Computed values

According to optB86b-vdW, ordered ScGa0.5Al0.5 in Cmmm (+2.4% biaxial strain in (100), no Poisson relaxation) has a calculated band-gap energy of 0.00 eV.
According to PET-OMat-S (machine-learned potential), ordered Si0.5Ge2.5N4 in Pm ((001)-plane biaxial strain: -0.8%) has an average volume per atom of 12.2 Å^3/atom.
At the PBE level, Li3Co4O4F3 in I4/mmm (-1% biaxial strain in the (001) plane) shows an ε⊥ (normal to the (001) plane) of 1.023 %.
At the LDA level, ordered Hg0.5Zn0.5S in P3m1 shows a hole effective mass mh* harmonically averaged over directions of 0.218 m_0, a Voigt–Reuss–Hill shear modulus of 10.11 GPa, an E_VRH of 29.10 GPa, a c11 of 90.27 GPa and a c12 of 67.13 GPa.
According to LDA, Ca2GaSb in Amm2 has an E_f of -0.78 eV/atom.
According to r2SCAN, BiFeO3 in R3m has an electronic density of states near the Fermi level (within about 0.2 eV) of 0.343 states/eV per atom, a spin polarization near the Fermi level of -40.18 % and a maximum local spin moment of 3.885 μ_B. Experimentally, BiFeO3 (perovskite, R3c) has an ordered moment of 3.7 μB (for Fe, neutron diffraction).
At the PBE+U level, RbCoS2O8 in C2/m shows a magnetic moment of 0.00 μB/atom.
According to PBE+D3(BJ), V2S2SeTe in P3m1 has an E_f of -0.72 eV/atom.
At the PBEsol level, ordered HgSe0.25Te0.75 in R3m ((0001)-plane biaxial strain: -1.5%) shows a calculated band-gap energy of 0.00 eV.
According to PBEsol, a sheet of As2Te3 (+1.5% uniaxial strain along a shortest lattice vector, other dimensions held) has an ionisation energy of 4.85 eV.
At the LDA (VWN) level, SnWS4 in P2/m shows a calculated band-gap energy of 0.00 eV.
According to PET-OMAD-S+D3(BJ) (machine-learned potential), WSSe in P-3m1 has a Voigt–Reuss–Hill shear modulus of 47.47 GPa, an E_VRH of 118.9 GPa, a c11 of 245.0 GPa, a c12 of 64.70 GPa, a c13 of 28.83 GPa and a c33 of 87.42 GPa.
According to PET-OMAD-S (machine-learned potential), Nb3AsP2 in Cm (Cm ordering, 50% unlike pairs) has a Voigt–Reuss–Hill shear modulus of 88.10 GPa and an E_VRH of 225.3 GPa.
According to PBE+D3(BJ), In6Ga6TeS2Se9 in P31m ((0001)-plane biaxial strain: +2.4%) has an ε⊥ (normal to the (0001) plane) of -1.373 %.
At the PBE level, SrMgH4 in Cmc21 (at 4 GPa) shows an average volume per atom of 11.4 Å^3/atom.
At the HSE06@PBE level, aragonite-type PbCO3 shows a calculated band-gap energy of 4.66 eV. Experiment gives it a band gap of 4.4 eV.
At the LDA level, a 2D form of MoSSe (remark: doubtful) shows a work function Φ of 4.64 eV.
At the BLYP level, cubic perovskite CsCdBr3 in Pm-3m shows a compression modulus of 21 GPa.
At the Stillinger-Weber (force field) level, Hg3Zn2SeTe4 in R3m ((0001)-plane biaxial strain: -1%) shows a ΔE vs. the undeformed cell of 1.415 meV per atom and an average in-plane stress (tensile positive) of -0.740 GPa.
At the PBE level, TiNb3Co8 in P-4m2 ((001)-plane biaxial strain: -0.5%) (remark: doubtful) shows a magnetic moment of 0.24 μB/atom.
At the PBE0@PBE level, Ba2OBr2 in Ibam (lattice fixed to that of Ba2OI2) shows a calculated Eg^dir of 5.407 eV.
According to r2SCAN, alpha-GeTe in R3m has an average volume per atom of 27.9 Å^3/atom. Measurements on GeTe (Fm-3m) find a volume of 26.81 Å³/atom (diffraction).
At the SevenNet-0 (machine-learned potential) level, TiNbMoN3 in P3m1 shows a compression modulus of 214 GPa.
At the PBEsol level, MnCoNi2 in Pmmm (-2.4% axial strain in the [100] direction) shows a largest Ni–ligand distance in the first coordination shell of 2.517 angstrom and an average strain perpendicular to the loading direction of 0.564 %.